crystal, symmetry, case, theory, remark, result, measured
SrCaTiMnO₆, "Pmmm, orthorhombic", +1.5% biaxial strain parallel to (001), PBEsol, -, mean atomic volume 11.2 Å³/atom, -
tin hafnium selenide SnHfSe₄, "Cmmm, orthorhombic", -, LDA (VWN), -, DOS within ~0.2 eV of E_F 0.201 states/eV per atom, -
intermetallic TaMoCo₄Ni₂, "Amm2, orthorhombic", -, PET-OMat-S (machine-learned potential), -, bulk modulus B 228 GPa, -
hexagonal diamond elemental silicon, "P6₃/mmc, hexagonal", -, PBEsol, -, mass density 2.328 g/cc; mean NN distance 2.348 Å; cell parameter a 3.825 Å; c 6.325 Å; shortest distance between silicon and a neighbouring atom 2.348 Å, "a = 3.8, c = 6.28 Å (δ, hP4, metastable, decompressed from β-Si); Si (phase not stated): density 2.33 g/cm³ (77 K)"
NiTe2, P63/mmc, -, PBE+D3(BJ), -, bulk modulus B 49 GPa, NiTe2 (P-3m1): bulk modulus 53.3 GPa (synchrotron powder XRD at room temperature)
intermetallic MnFe₃, "P6̄m2, hexagonal", -, PBE, -, E_f 0.04 eV per atom, -
SnGeO4, Cmmm, +1.8% shear strain between [001] and [010], PBE, without LO-TO splitting, maximum zone-center phonon frequency (no LO-TO splitting) 727 cm^-1, -
CaMgTe₂Se₈, "I4̄, tetragonal", -, PBEsol, -, cell parameter a 6.302 Å; c 15.51 Å; mass density 5.131 g/cc; mean NN distance 2.703 Å; shortest Se nearest-neighbour distance 2.677 Å; longest Se–neighbour distance in the first coordination sphere 3.407 Å, -
KInTe2, I4/mcm, -, HSE06@PBE, -, calculated bandgap 1.61 eV, -
BeTe, F-43m, -, r2SCAN+D4, -, G_Hill 43.13 GPa; Hill-averaged Young's modulus 104.8 GPa; elastic stiffness constant C11 103.3 GPa; elastic stiffness constant C12 40.21 GPa; elastic stiffness constant C44 53.16 GPa, "BeTe (F-43m): C11 89 GPa (film, Raman frequencies of folded acoustic phonons)"
Li2Ag, P6/mmm, on the lattice of Li2Pd, PBEsol, without LO-TO splitting, maximum zone-center phonon frequency (no LO-TO splitting) 483 cm^-1, -
titanium iron oxide TiFe₃O₆, "R3, rhombohedral", +2% biaxial strain parallel to (0001), LDA, -, total magnetic moment per atom 0.40 μ_B/atom, -
tetragonal LiH₂N, -, -4.5% biaxial strain parallel to (110), r2SCAN, -, strain energy E_s 6.975 meV/atom; mean biaxial stress (tension positive) -3.363 GPa, -
Re4S3Se4Te, Cm, -, LDA, doubtful: it includes the strain energy of another functional's geometry, E_f -0.33 eV per atom, -
HfGeSi₂O₈, "Pm, monoclinic", -, PBEsol, -, E_f -2.59 eV per atom, -
HfTi3AlN3, P-3m1, -0.5% uniaxial strain along [0001], LDA, -, strain energy E_s 0.378 meV/atom; uniaxial stress σ (positive in tension) -1.697 GPa, -